First-principles data

silicon phosphide in P-3m1, (0001)-plane biaxial strain: +2%, cell clamped out of plane / revM06 / calculated smallest direct gap: 3.663 eV; vs expt.: unstrained SiP (Cmc21): band gap 1.71 eV
Hg1 Pd2 Pt2 in Immm / GGA-PBEsol / density of states within about 0.2 eV of the Fermi level: 1.189 states/eV per atom / shear modulus (Hill average): 51.10 GPa / Young's modulus (Hill average): 141.7 GPa / Poisson's ratio (Hill average): 0.387 / longitudinal speed of sound in a polycrystal: 4.028 km/s / transverse speed of sound in a polycrystal: 1.732 km/s
Au1 Pt2 Ru1 in P4/mmm / optPBE-vdW / volume: 16 Å³/atom
ScCu2GaO4 in P-3m1 / rev-vdW-DF2 / volume: 12 Å³/atom
Al1 Ir2 Zn1 in I4/mmm / optB88-vdW / density of states within about 0.4 eV of the Fermi level: 0.304 states/eV per atom
10H-silicon carbide in P3m1, under an applied pressure of 12 GPa / optB86b-vdW / volume: 10 Å³/atom; vs expt.: SiC (P3m1) at ambient pressure: volume 10.34 Å³/atom (diffraction)
Mo1 Zr7 in P4/mmm / HSE / lowest optical phonon at the zone centre (negative if imaginary): -137.7 cm⁻¹
Mo1 N2 W1 in P-6m2 / optB88-vdW / density of states within about 0.2 eV of the Fermi level: 0.689 states/eV per atom / mean Fermi velocity: 4.625 10⁵ m/s
zinc cyanamide in C2/m / PET-OMat-S (machine-learned potential) / volume: 11 Å³/atom; vs expt.: ZnCN2 (I-42d): volume 13.16 Å³/atom (293 K, diffraction)
SiO2 in P6322, +2.4% uniaxial strain along [0001] / Vashishta (force field) (remark: without LO-TO splitting) / top optical phonon: 572 cm-1; vs expt.: unstrained SiO2 (P42/mnm): highest zone-centre phonon 966.2 cm⁻¹ (Raman)
AcSCl in F-43m, +1% biaxial strain in the (111) plane / HSE12 / volume: 29 Å³/atom
Al1 As2 In3 Sb2 in C2, under an applied pressure of 0.5 GPa / GGA-PBEsol / lowest optical phonon at the zone centre (negative if imaginary): 44.60 cm⁻¹
Au1 N1 Sr2 in R-3m / PET-OMat-S (machine-learned potential) / lowest optical phonon at the zone centre (negative if imaginary): 54.68 cm⁻¹
Al2 Mo1 V8 W1 in I4/mmm / DFT-LDA / density of states within about 0.4 eV of the Fermi level: 0.981 states/eV per atom
argutite (germanium dioxide), shear strain of +5.4% between the [001] and [100] directions / SOGGA (remark: without LO-TO splitting) / top optical phonon: 825 cm-1; vs expt.: unstrained GeO2 (rutile-type, P42/mnm): highest zone-centre phonon 873 cm⁻¹ (300 K, micro-Raman spectroscopy)
LiNi2Au9 in P-3m1 / r²SCAN / density: 16.45 g/cm³ / mean distance to the nearest neighbour: 2.785 Å / lattice constant a: 5.619 Å / lattice constant c: 7.003 Å / mean distance from the Ni site to its 12 nearest neighbours: 2.823 Å